{"compound": "Mn2Pd3As", "space_group": "P-3m1", "method": "r2SCAN", "average volume per atom [Å³ per atom]": 15}
{"compound": "Mn2 N3 Nb1", "space_group": "Cmc21, no. 36", "method": "r2SCAN", "formation enthalpy [eV per atom]": -0.8}
{"compound": "ellisite (Tl3AsS3)", "method": "the RPA on the volume (on PBEsol's orbitals)", "volume in the random-phase approximation [Å³ per atom]": 26.63, "experiment": "volume = 26.41 Å³/atom (diffraction)"}
{"compound": "rhombohedral CsGeBr3", "space_group": "R3m", "method": "r²SCAN+rVV10", "mass per unit volume [g cm⁻³]": 4.24, "cohesive energy [eV per atom]": 3.10}
{"compound": "Au1 F4 K1", "space_group": "P4/mcc, no. 124", "method": "r2SCAN", "calculated band gap [eV]": 2.8}
{"compound": "GdURu6C2", "space_group": "Fm-3m", "method": "r2SCAN", "bulk elastic modulus [GPa]": 241}
{"compound": "Bi2 Ca6 O9", "space_group": "P2, no. 3", "method": "r2SCAN", "net magnetization [Bohr magnetons per atom]": 0.0}
{"compound": "chalcopyrite AgFeSe2", "method": "r2SCAN", "maximum on-site magnetic moment [Bohr magnetons]": 3.45, "volume magnetization μ0M [T]": 0.00}
{"compound": "La1 Pb1 Zn1", "space_group": "P63/mmc, no. 194", "method": "r2SCAN", "bulk elastic modulus [GPa]": 59}
{"compound": "Li1 S4 Tl1 Zn2", "space_group": "I-4, no. 82", "method": "HSE06", "calculated smallest direct band-gap energy Eg,dir [eV]": 2.19}
{"compound": "cubic perovskite CsCaF3", "space_group": "Pm-3m", "method": "r2SCAN", "calculated band gap [eV]": 8.1}
{"compound": "Cl1 He1 O4 Rb1", "space_group": "F-43m, no. 216", "method": "r2SCAN", "formation enthalpy [eV per atom]": -0.6}
{"compound": "In4 Sr1", "space_group": "C2/m, no. 12", "method": "r2SCAN", "average volume per atom [Å³ per atom]": 29}
{"compound": "I1 Mo1 S1", "space_group": "F-43m, no. 216", "method": "r²SCAN with spin-orbit coupling", "split-off energy Δ0 at the VBM in r²SCAN [eV]": 0.020, "r2SCAN spin splitting at the valence band maximum [meV]": 0.000, "spin splitting at the bottom of the conduction band with the r2SCAN meta-GGA [meV]": 0.000, "r²SCAN conduction-band-edge Rashba constant [eV Å]": 0.04, "r2SCAN VBM valley splitting [meV]": 0.000}
{"compound": "Cs1 Mg1 Te3 Y1", "space_group": "Cmcm, no. 63", "method": "PBE", "mass per unit volume [g cm⁻³]": 4.46, "energy above the lowest-energy combination of other phases [meV per atom]": -20, "cohesive energy [eV per atom]": 3.53}
{"compound": "As1 La2 Li1 S3 Sr1", "space_group": "Pmn21, no. 31", "method": "HSE06", "calculated band gap [eV]": 0.9}